Simulation summary

With PET-OMat-S (machine-learned potential), we obtain for Co3SiAl2 (P4/mmm) (remark: without LO-TO splitting) a top zone-centre optical mode of 378 cm-1.
Calculations on MgZrTiO$_5$ (Cmc2$_1$) (external pressure of 2 GPa) with r2SCAN meta-GGA (remark: without LO-TO splitting) yield a top zone-centre optical mode of 765 cm-1.
Calculations on Mg$_2$ZnS$_3$ (P6$_3$/mcm) with r2SCAN meta-GGA (remark: without LO-TO splitting) yield a top zone-centre optical mode of 373 cm-1.
Calculations on Sc$_2$Ni$_2$Ga (Immm) with r2SCAN meta-GGA (remark: without LO-TO splitting) yield a top zone-centre optical mode of 264 cm-1.
Calculations on MgAgAl4 (C2/m) with DFT (PBEsol) (remark: without LO-TO splitting) yield a top zone-centre optical mode of 308 cm-1.
Calculations on N (P63/mmc) (+3% uniaxial strain along [11-20]) with HSE06+D3 (remark: without LO-TO splitting) yield a top zone-centre optical mode of 2556 cm-1. In experiments on unstrained N2 (Pa-3), the highest zone-centre phonon is 2328 cm⁻¹ (Raman).
With r2SCAN meta-GGA, we obtain for VPt (P4/mmm) (ε_[001] = +1%, uniaxial) (remark: without LO-TO splitting) a top zone-centre optical mode of 223 cm-1.
Calculations on cesium potassium rhodium hydride (Cs2KRhH6) (Fm-3m, no. 225) with DFT (PBEsol) (remark: without LO-TO splitting) yield a top zone-centre optical mode of 1854 cm-1.